A (10-10) slab of wurtzite aluminum arsenide (17.4 Å film) was studied in revPBE, where its ionization energy equals 5.2 eV. As measured, AlAs (F-43m) has an ionisation energy of 6 eV.
A (110) slab of chalcopyrite cadmium silicon arsenide (6.3 Å film) was studied in PBE, where its ionization energy equals 5.1 eV.
A (100) slab of NiZnGa4 [C2/m] (10.0 Å film) was studied in LDA (remark: doubtful: it includes the strain energy of another functional's geometry), where its surface energy equals 1.0 J/m².
cubic perovskite cesium cadmium bromide was studied in PBEsol, where its average volume per atom equals 33 Å³ per atom. Measurements on CsCdBr3 (Pm-3m) find a volume of 30.28 Å³/atom (diffraction).
Within PET-OMat-S (machine-learned potential), the (110) surface of VCoSi [F-43m] (3.8 Å film) is found to have a surface energy of 2.4 J/m².
Within LDA, a (100) slab of TiGaSb [Fdd2] (5.3 Å film) is found to have a theoretical bandgap energy of 0.0 eV.
Within PET-OMat-S (machine-learned potential), the (110) surface of WGeSi [I4mm] (6.9 Å film) is found to have a surface energy of 1.7 J/m².
Within PBE0@PBE, a neutral vacancy on the Al sublattice in w-aluminum nitride (36-atom cell) is found to have a theoretical maximum bandgap in the neighbourhood of the Fermi energy of 2.975 eV, a theoretical energy of the lowest unoccupied state relative to the highest occupied state of 1.393 eV and a largest on-site spin moment of 0.221 Bohr magnetons. Measurements on undoped AlN (adamantine, P63mc) find a band gap of 6.2 eV (300 K).